Calculated properties

| Formula | Symmetry | Case | Functional | Average volume per atom [Å^3/atom] | measured |
|---|---|---|---|---|---|
| L12 AuCu3 | Pm-3m | - | DFT-PBEsol | 13 | volume = 13.08 Å³/atom (diffraction) |
| Ti3CdC | Pm-3m | - | DFT (LDA) | 14 | - |
| rock-salt TaC | Fm-3m | - | DFT-r2SCAN | 11 | volume = 11.04 Å³/atom (diffraction) |
| Ti4CN2 | I4/mmm | - | DFT-r2SCAN | 11 | - |
| ordered In0.5Al0.5P | P-4m2 | [100] axis strained uniaxially by -1.2% | DFT-PBEsol | 23 | - |
| calcite CaCO3 | R-3c | +1.6% isotropic strain within the (0001) plane | DFT-PBEsol | 12 | unstrained CaCO3 (R-3c): volume = 12.29 Å³/atom (298 K, diffraction) |
| ReB2-type OsB2 | - | - | DFT-PBE | 9 | OsB2 (Pmmn): volume = 9.14 Å³/atom (diffraction) |
| ordered Zr0.75Ti0.25O2 | C222 | - | rigid-ion Morse (force field) | 14 | - |
| ordered Ge0.25Si0.75 | Fmm2 | - | DFT-r2SCAN | 22 | - |
| wurtzite AlP | P63mc | - | AM05 | 21 | - |
| 3C-Ag | - | -0.75% isotropic strain within the (001) plane | DFT-PBEsol | 17 | unstrained Ag (Fm-3m): volume = 17.06 Å³/atom (diffraction) |
| CaMg2Sb2 | P-3m1 | -1% isotropic strain within the (0001) plane | PET-OMat-S (machine-learned potential) | 28 | unstrained CaMg2Sb2 (P-3m1): volume = 28.51 Å³/atom (diffraction) |
| KLiTe | P4/nmm | at 2 GPa | PET-OMat-S (machine-learned potential) | 28 | KLiTe (P4/nmm) at ambient pressure: volume = 30.12 Å³/atom (diffraction) |
| B2 YZn | Pm-3m | +2% biaxial strain in the (001) plane | SevenNet-0 (machine-learned potential) | 23 | unstrained YZn (Pm-3m): volume = 22.90 Å³/atom (diffraction) |
| Cd2SnSSe2 | I4mm | - | DFT-PBEsol | 23 | - |
| B2 W0.5Mo0.5 | - | - | PET-OMAD-S (machine-learned potential) | 16 | - |
| Pt | Fm-3m | +1.5% biaxial strain in the (001) plane | DFT-PBEsol | 15 | unstrained Pt (Fm-3m): volume = 15.08 Å³/atom (diffraction) |
| α-GeTe | - | -1.6% isotropic strain within the (0001) plane | DFT-r2SCAN | 28 | unstrained GeTe (Fm-3m): volume = 27.16 Å³/atom (diffraction) |
| gamma-TiAl | P4/mmm | at p = 2 GPa | DFT-PBE | 16 | - |
| rock-salt SrTe | - | +2.4% isotropic strain within the (110) plane | DFT (LDA) | 36 | - |
| defect chalcopyrite CdGa2S4 | I-4 | at 3 GPa | PET-OMAD-S (machine-learned potential) | 21 | CdGa2S4 (I-4) at ambient pressure: volume = 22.37 Å³/atom (diffraction) |
| rock-salt ScN | - | - | DFT-r2SCAN | 11 | volume = 10.94 Å³/atom (diffraction) |
| face-centered cubic Zr | - | - | AM05 | 22 | Zr (Im-3m): volume = 23.72 Å³/atom (diffraction) |
| ordered Ga0.5Al0.5P | P3m1 | - | DFT-r2SCAN | 21 | - |
| cubic Laves phase CaNi2 | - | - | DFT-PBEsol | 15 | - |
| rhombohedral NaN3 | - | -0.8% isotropic strain within the (0001) plane | r2SCAN+rVV10 | 14 | - |
| Sr | Im-3m | - | PET-OMAD-S (machine-learned potential) | 51 | Sr (Fm-3m): volume = 56.32 Å³/atom (diffraction) |
| ScInYN3 | P3m1 | - | DFT-PBEsol | 13 | - |
| Al2BP3 | Imm2 | - | PET-OMAD-S (machine-learned potential) | 17 | - |
| ordered YSb0.25P0.75 | Pm-3m | - | DFT-PBEsol | 24 | - |
| C | R-3m | +1.2% biaxial strain in the (0001) plane | DFT (LDA) | 9 | unstrained C (Fd-3m): volume = 5.67 Å³/atom (323 K, diffraction) |
| stishovite (SiO2) | P42/mnm | at p = 8 GPa | DFT-PBEsol | 8 | SiO2 (P42/mnm) at ambient pressure: volume = 7.77 Å³/atom (diffraction) |